We ran DFT-r2SCAN on ordered GaAs0.5Sb0.5 (P3m1) and found that its cell parameter a is 4.164 Å and its c is 6.879 Å.
We ran DFT-r2SCAN on Bi replacing Te in ordered CdSe0.5Te0.5 (Pmn2_1) (25% Bi doping) and found that its cell parameter a is 4.340 Å, its cell parameter along the b axis is 7.962 Å, its c is 7.428 Å, its mean dopant-site bond length (CN = 4) is 2.849 Å and its volume change per atom is 0.380 %.
When Pt1 S4 Sn1 (P2/m) is calculated with PBE+D3(BJ), the cell parameter a is 5.283 Å, the cell parameter along the b axis is 3.630 Å and the c is 6.252 Å.
We ran DFT-PBEsol on GaAl2PAs2 (P3m1) and found that its cell parameter a is 3.964 Å, its c is 9.698 Å, its crystal density is 3.832 g/cc, its average nearest-neighbour interatomic distance is 2.411 Å and its minimum atomic pair distance r_min is 2.375 Å.
We ran DFT-PBE on Mn replacing Ni in NiAl (nickel monoaluminide) (R-3m) (1/16 substitution) and found that its cell parameter a is 2.730 Å, its c is 11.80 Å, its mean dopant-site bond length (CN = 12) is 2.637 Å and its volume change per atom is 0.694 %.
We ran DFT-PBE on Mg replacing Ga (site 3 of 3) in As2 Ga3 In1 Sb2 (P3m1) (doped at 1 in 12, biaxially strained by +1.6% in the (0001) plane) and found that its cell parameter a is 4.360 Å, its c is 14.21 Å, its mean dopant-site bond length (CN = 4) is 2.700 Å and its volume change per atom is 0.472 %.
We ran PBE+D3(BJ) on I replacing Se in Mo1 S2 Se2 Ta1 (P-6m2) (1/8 substitution) and found that its cell parameter a is 3.299 Å, its mean dopant-site bond length (CN = 3) is 2.729 Å and its volume change per atom is 0.735 %.
When ordered Ge0.75Si0.25 (P3m1) is calculated with DFT-PBEsol, the cell parameter a is 3.960 Å and the c is 19.59 Å.
When Cl6 Rb2 Sb1 (Fm-3m) is calculated with DFT-r2SCAN, the cell parameter a is 10.21 Å, the crystal density is 3.154 g/cc, the average nearest-neighbour interatomic distance is 2.761 Å and the minimum atomic pair distance r_min is 2.519 Å. When it is measured, a = 10.18 Å (K2PtCl6 type).
When Na1 Si2 (P4_132) is calculated with DFT-r2SCAN, the cell parameter a is 6.362 Å.
We ran DFT-PBE on Sb replacing Te in ordered GeS0.5Te0.5 (Pm) (12.5% Sb doping) and found that its cell parameter a is 4.350 Å, its cell parameter along the b axis is 3.987 Å, its c is 5.907 Å, its mean dopant-site bond length (CN = 6) is 2.923 Å and its volume change per atom is -1.899 %.
We ran DFT (LDA) on Ag2 Mg1 (Immm) and found that its cell parameter a is 3.074 Å, its cell parameter along the b axis is 3.658 Å and its c is 8.842 Å.
We ran DFT-PBE on orthorhombic manganese phosphide and found that its cell parameter a is 5.200 Å, its cell parameter along the b axis is 3.170 Å, its c is 5.853 Å, its crystal density is 5.915 g/cc, its average nearest-neighbour interatomic distance is 2.267 Å and its minimum atomic pair distance r_min is 2.267 Å. Experimentally, it has a = 5.91 Å (oP8, on the paper's own axes) and a density of 5.706 g/cm³ (X-ray).
When Li2 O6 Ti1 W1 (R3) is calculated with DFT-PBE, the cell parameter a is 5.108 Å and the c is 13.71 Å.
We ran DFT-r2SCAN on tetragonal yttrium dicarbide and found that its cell parameter a is 3.677 Å and its c is 6.182 Å. In experiments on it, a = 3.664, c = 6.169 Å (diffraction).
We ran DFT-PBEsol on I replacing Se in ordered MnS0.5Se0.5 (R-3m) (1/7 substitution) and found that its cell parameter a is 3.655 Å, its c is 17.83 Å, its mean dopant-site bond length (CN = 6) is 2.924 Å and its volume change per atom is 0.647 %.
We ran DFT-PBEsol on Zn replacing Li in LiCl (lithium chloride) (R-3m) (doped at 1 in 16, biaxially strained by +1% in the (111) plane) and found that its cell parameter a is 3.614 Å, its c is 8.884 Å, its mean dopant-site bond length (CN = 6) is 2.669 Å and its volume change per atom is 1.388 %.
When LiHS (lithium hydrosulfide) (Pcca) is calculated with DFT-PBE, the cell parameter a is 12.36 Å, the cell parameter along the b axis is 3.940 Å and the c is 7.878 Å.
When In replacing Sn (site 3 of 3) in Hf1 S7 Se1 Sn3 (Pm) (1/6 substitution) is calculated with PBE+D3(BJ), the cell parameter a is 6.392 Å, the cell parameter along the b axis is 3.647 Å, the c is 11.67 Å, the mean dopant-site bond length (CN = 6) is 2.652 Å and the volume change per atom is -0.589 %.
We ran DFT-PBEsol on O replacing N in δ-titanium nitride (1/16 substitution) and found that its cell parameter a is 4.210 Å, its mean dopant-site bond length (CN = 6) is 2.197 Å and its volume change per atom is 0.315 %.
We ran DFT-PBE on ordered Si0.5Ge0.5 (R3m) and found that its cell parameter a is 3.969 Å and its c is 38.88 Å.
We ran rev-vdW-DF2 on 2H-chromium diselenide (+1% biaxial strain in the (0001) plane) and found that its cell parameter a is 3.227 Å and its c is 12.69 Å.
We ran DFT-PBEsol on Co replacing Pd in C2 Na2 Pd1 (P-3m1) (1/6 substitution) and found that its cell parameter a is 4.458 Å, its c is 5.171 Å, its mean dopant-site bond length (CN = 2) is 1.875 Å and its volume change per atom is -0.754 %.
We ran DFT-PBEsol on Sn replacing Ti (next to 1 C and 5 N) in C1 Hf2 N7 Ti6 (I4/mmm) (1/12 substitution) and found that its cell parameter a is 6.128 Å, its c is 8.702 Å, its mean dopant-site bond length (CN = 6) is 2.192 Å and its volume change per atom is 2.095 %.